1. NiRuCu3 [Imm2], +3.38% shear strain between [010] and [100]: HISS calculated band gap 0.00 eV
2. Mg3HgZnSe5 [R3m], on the lattice of Mg3HgZnS5: vdW-DF-C09 calculated band gap 1.14 eV
3. CaFeRaS6Sr [F-43m]: HSE06 calculated band gap 0.00 eV
4. AgAuCdO2 [C2/c]: PBEsol calculated band gap 0.00 eV
5. calcium dihydride [P4/nmm]: r2SCAN calculated band gap 3.35 eV
6. Co2O6Sc [P-31m]: optB86b-vdW+SOC calculated band gap 0.00 eV
7. chalcopyrite copper thiogallate: PBEsol (remark: doubtful) calculated band gap 0.84 eV; vs measured: band gap 2.43 eV (chalcopyrite, 300 K)
8. delafossite CuGaO2 [R-3m], +0.75% uniaxial strain along [11-20]: r2SCAN calculated band gap 1.25 eV; vs measured: unstrained CuGaO2 (R-3m): band gap 2.55 eV (powder, optical absorption)
9. AlLaMgY [P-43m]: HSE06 calculated band gap 0.00 eV
10. HgPb2Se3SnTe [Pm], at a pressure of 3 GPa: r2SCAN calculated band gap 0.00 eV
11. ordered Hg0.4Cd0.6S0.6Se0.4 [Imm2]: HSE12 calculated band gap 1.39 eV
12. potassium manganese trichloride [Pm-3m], at a pressure of 4 GPa: SCAN calculated band gap 3.53 eV
13. ordered SnS0.25Se0.25Te0.5 [C2/m], in the Pb4SSeTe2 lattice: r2SCAN (remark: doubtful: the gap is so narrow that the bands may be crossed or inverted) calculated band gap 0.11 eV
14. InPt2 [P63/mmc], at a pressure of 15 GPa: sX-LDA calculated band gap 0.00 eV
15. ordered Hf0.8Zr0.2Se1.6Te0.4 [P3m1], at a pressure of 4 GPa: HSE06 calculated band gap 0.00 eV
16. F8NbTl [Amm2]: DD-r2SCANH calculated band gap 5.52 eV
17. Sn2Mg3S4Se [R3m]: PBEsol calculated band gap 0.38 eV
18. FeMnSnV [F-43m]: PBEsol+DMFT calculated band gap 0.00 eV
19. α-O4SnW: vdW-DF-C09 calculated band gap 1.44 eV; vs measured: band gap 1.7 eV (α (orthorhombic), indirect, approximate)
20. O12ReW3 [Im-3m], in the U3ReO12 lattice: PBEsol+U calculated band gap 0.00 eV
21. BCuTi [P-3m1]: MS-PBEl calculated band gap 0.00 eV
22. TaW6Co [P4/mmm], on the lattice of TaW6Mo: PBEsol calculated band gap 0.00 eV
23. CoHgF2 [R-3m], spins parallel: LDA calculated band gap 0.00 eV
24. ordered K0.5Na0.5TaO3 [Amm2], -1.5% biaxial strain parallel to (100): HSE06@PBE calculated band gap 4.03 eV